DFT results

chalcopyrite zinc tin nitride | DFT (PBEsol) | cell volume per atom: 13.4 Å3/atom
SrTiInSi2 in No. 11 | r2SCAN meta-GGA | cell volume per atom: 21.6 Å3/atom
Ti2GeO3 in Imm2 | r2SCAN+U | cell volume per atom: 13.0 Å3/atom
Y11Ni4In9 in No. 65 | r2SCAN meta-GGA | cell volume per atom: 23.6 Å3/atom
Cr3Ti2S6 in No. 148 | r2SCAN meta-GGA | cell volume per atom: 16.5 Å3/atom
monoclinic gallium(III) sulfide in No. 9 | r2SCAN meta-GGA | cell volume per atom: 22.0 Å3/atom; vs lab value: volume = 21.34 Å³/atom (294 K, diffraction)
Ca2HfNb4O9 in No. 123 | r2SCAN meta-GGA | cell volume per atom: 12.9 Å3/atom
CsRbSrSi4 in P213 | r2SCAN meta-GGA | cell volume per atom: 32.4 Å3/atom
Cu2Ga5O2N in No. 9 | r2SCAN meta-GGA | cell volume per atom: 13.7 Å3/atom
CsRb3Cr3VCl12 in No. 148 | r2SCAN+rVV10 | cell volume per atom: 24.6 Å3/atom
Sc4BN5 in No. 4 | r2SCAN meta-GGA | cell volume per atom: 10.7 Å3/atom
mercury selenide (HgSe) in No. 164 | r2SCAN+D4 | cell volume per atom: 28.2 Å3/atom; vs lab value: HgSe (F-43m): volume = 28.15 Å³/atom (diffraction)
ordered Mg0.5Cd0.5Te0.5Se0.5 in No. 160 | r2SCAN+rVV10 | cell volume per atom: 30.4 Å3/atom
CaCoNi2 in No. 166 | r2SCAN meta-GGA | cell volume per atom: 14.6 Å3/atom
BaFe4O7 in No. 59 | r2SCAN+U | cell volume per atom: 13.3 Å3/atom; vs lab value: BaFe4O7 (P63/m): volume = 13.27 Å³/atom (diffraction)
Y2Ni2S5 in No. 71 | r2SCAN+rVV10 | cell volume per atom: 17.6 Å3/atom